Simulation summary

At the rev-vdW-DF2 level, rhombohedral AuCN in R3m (remark: doubtful: two programs disagree under rev-vdW-DF2) shows a V/N of 19.0 Å³/atom.
At the r²SCAN level, tetragonal Nb3V5 in P4/mmm shows a V/N of 15.1 Å³/atom.
According to HSEsol+SOC, Hf3C2 in P-3m1 has a V/N of 14.6 Å³/atom.
According to PET-MAD-S 1.6 (machine-learned potential), TiNbZn4 in F-43m has a V/N of 14.6 Å³/atom.
At the r²SCAN level, tetragonal MoTa7 in P4/mmm (under biaxial strain of +1% in the (001) plane) shows a V/N of 17.9 Å³/atom.
At the GGA-PBEsol level, orthorhombic CaHLi2P in Cmcm shows a V/N of 14.5 Å³/atom.
At the GGA-PBEsol level, trigonal O2Pr2Te in P-3m1 shows a V/N of 20.0 Å³/atom. In the lab, O2Pr2Te (I4/mmm) shows a volume of 21.16 Å³/atom (diffraction).
At the GGA-PBEsol level, orthorhombic Hf2Sn3Ti3Zr in Amm2 shows a V/N of 20.0 Å³/atom.
At the HSE level, tetragonal AgAu4La2Sn3 in P-4m2 shows a V/N of 23.8 Å³/atom.
At the LDA level, RbMnBi in P4/nmm shows a V/N of 29.4 Å³/atom.
At the PET-OMat-S (machine-learned potential) level, tetragonal C2GePb2Sn in I-4m2 shows a V/N of 22.6 Å³/atom.
According to GGA-PBEsol, rhombohedral Cl3Li3MoO3 in R3 has a V/N of 14.5 Å³/atom.
At the HSE level, cubic Ag3CdIn4La4Mg4 in P-43m shows a V/N of 25.4 Å³/atom.
According to optB88-vdW, Nb2WMoSe8 in Pmm2 (+0.75% uniaxial strain along [100]) has a V/N of 22.4 Å³/atom.
At the MACE-MPA-0 (machine-learned potential) level, orthorhombic CoCuIrTi in Pmmm shows a V/N of 13.1 Å³/atom.
At the PET-OMAD-S (machine-learned potential) level, tetragonal GaPt4SnY4 in P4/mbm shows a V/N of 20.9 Å³/atom.
According to EAM (force field), monoclinic Fe3NiPt2 in C2/m (at a pressure of 3 GPa) has a V/N of 11.8 Å³/atom.
According to rev-vdW-DF2, Nb2Re2S5Te3 in P3m1 (+1% biaxial strain in the (0001) plane) has a V/N of 20.7 Å³/atom.
According to GGA-PBEsol, monoclinic BaLiLuTe3 in P21/m has a V/N of 31.7 Å³/atom.
At the HSE level, chalcopyrite CdP2Sn (under biaxial strain of -1% in the (100) plane) shows a V/N of 25.2 Å³/atom.
At the GGA-PBEsol level, SnGe5S6 in P2/m shows a V/N of 19.8 Å³/atom.
According to rVV10, monoclinic C2F3N in P21/c (at a pressure of 1.5 GPa) (remark: doubtful: the cell isn't fully relaxed) has a V/N of 12.7 Å³/atom.
According to LDA, AlYAg2 in Fm-3m has a V/N of 18.4 Å³/atom.
At the HSE06+D3 level, orthorhombic CH4N2Se in P21212 (at a pressure of 1 GPa) shows a V/N of 11.0 Å³/atom.